Calculated properties

Crystal, Symmetry, System, Method, Remark, Result, measured
C15 GdRh2, -, -, r2SCAN, -, cohesive energy 5.70 eV per atom, -
Mn3Ta2O8, I41/a, -, rev-vdW-DF2, -, volume 11.9 Å³/atom, "volume 11.81 Å³/atom (100 K, diffraction)"
Pb2NbO2(SeO3)2Cl, P21, r2SCAN-optimized structure, G0W0@PBE, -, computed least direct gap 4.39 eV, -
α-manganous sulfate, -, -, HSE06+D3, D3 may have made this false, computed least direct gap 6.10 eV, -
half-Heusler titanium cobalt antimonide, F-43m, -, HSEsol, -, bulk modulus 175 GPa, -
dicalcium cuprate, Immm, -, BEEF-vdW, -, bulk modulus 104 GPa, -
indium sesquitelluride, Imm2, -, MS2, -, lattice constant a 4.386 Å; lattice constant b 13.209 Å; lattice constant c 6.260 Å, -
rock-salt RbBr, Fm-3m, on the r2SCAN+rVV10 structure, r2SCAN, -, electronic permittivity 2.45, "electronic permittivity 2.33 (NaCl structure, square of refractive index)"
indium orthovanadate, Cmcm, -, BEEF-vdW, -, isotropic shear modulus 41.1 GPa; isotropic Young's modulus 105 GPa; isotropic Poisson's ratio 0.274; elastic constant C11 188 GPa; elastic constant C12 59.0 GPa; elastic constant C13 62.5 GPa, -
cubic FeV2O4, -, -, optB86b-vdW, -, volume 10.4 Å³/atom, volume 10.79 Å³/atom (diffraction)
Li2In2SiS6, Cc, -, PBE, -, computed band gap 2.13 eV, band gap 3.61 eV
antifluorite dilithium sulfide, -, -, r2SCANh, -, formation energy -1.53 eV/atom, formation enthalpy -441.4 kJ/mol (298 K)
cubic mercury difluoride, -, -, "r2SCAN, corrected for spin-orbit coupling", -, formation energy -1.59 eV/atom, formation enthalpy -405 kJ/mol (298 K)
gallium tin selenide (Ga4SnSe7), Pc, -, PBEsol, -, computed band gap 1.64 eV, "band gap 2.55 eV (monoclinic, single crystal)"
Na3MoO4Cl, P4/nmm, -, PBE, -, volume 17.3 Å³/atom, "volume 16.66 Å³/atom (296 K, diffraction)"
hexagonal yttrium monoaluminate, P63/mmc, -, HSEsol, -, volume 11.5 Å³/atom, volume 12.34 Å³/atom (diffraction)
stannite copper cadmium tin selenide, I-42m, -, BEEF-vdW, -, lattice constant a 5.974 Å; lattice constant c 11.711 Å, a = 5.832 Å (tetragonal)
B33 ZrPd, -, -, HSE06, -, formation energy -0.76 eV/atom, "ZrPd (Cm): formation enthalpy -122.6 kJ/mol, or -0.6353 eV/atom (high-temperature mixing calorimetry at 1400 K)"
inverse spinel NiFe2O4, Imma, -, r2SCAN0, -, bulk modulus 214 GPa, "NiFe2O4 (spinel, Fd-3m): bulk modulus 182.3 GPa"
manganese bismuth telluride, R-3m, -, RPBE, it relaxed far from the starting structure; from a calculation that gave no moduli, elastic constant C11 41.6 GPa; elastic constant C12 12.3 GPa; elastic constant C13 0.6 GPa; elastic constant C33 1.6 GPa; elastic constant C44 0.1 GPa; elastic constant C66 14.6 GPa, -
antifluorite K2Se, Fm-3m, on the r2SCAN+rVV10 structure, an optimally tuned hybrid with spin-orbit coupling, -, computed band gap 4.45 eV, -
1T-nickel ditelluride, P-3m1, -, rVV10, -, volume 24.2 Å³/atom, volume 22.94 Å³/atom (diffraction)
chalcopyrite ZnSnP2, I-42d, -, revPBE+D3, -, volume 22.0 Å³/atom, -
BaCuB2O5, C2, -, PBE0, -, static dielectric constant 8.1, "static permittivity 7.3 (ceramic, microwave frequency)"
barium samarium titanium oxide (BaSm2Ti4O12), Pm, -, r2SCAN, -, volume 12.2 Å³/atom, -
zirconium disilicide, Cmcm, -, optB88-vdW, -, lattice constant a 3.712 Å; lattice constant b 14.955 Å; lattice constant c 3.681 Å, "a = 3.72, b = 14.76, c = 3.67 Å (diffraction, on the paper's own axes)"
antifluorite dilithium telluride, -, -, PBE, -, volume 23.1 Å³/atom, volume 22.93 Å³/atom (diffraction)
O'3-sodium nickel dioxide, C2/m, -, "HSE06, Reuss's bound, as under hydrostatic pressure", -, bulk modulus 122 GPa, "bulk modulus 119.6 GPa (monoclinic Jahn-Teller distorted layered, 290 K, high-pressure neutron powder diffraction)"
LuN, Fm-3m, -, AM05, -, formation energy -1.80 eV/atom, formation enthalpy -72.2 kcal/mol (NaCl type)
zinc-blende gallium monoarsenide, -, -, PBE0, -, static dielectric constant 12.6, static permittivity 13.2 (298 K)
ytterbium hexaboride, Pm-3m, -, HSE06+D3, -, computed band gap 0.00 eV, "band gap 0.32 eV (cubic hexaboride (CsCl-type arrangement), single crystal, 30 K, ARPES with K-dosing and non-parabolic dispersion fits)"
orthorhombic caesium lead bromide, -, -, vdW-DF2, it relaxed far from the starting structure, elastic constant C33 17.0 GPa; elastic constant C44 5.2 GPa; elastic constant C66 6.8 GPa, -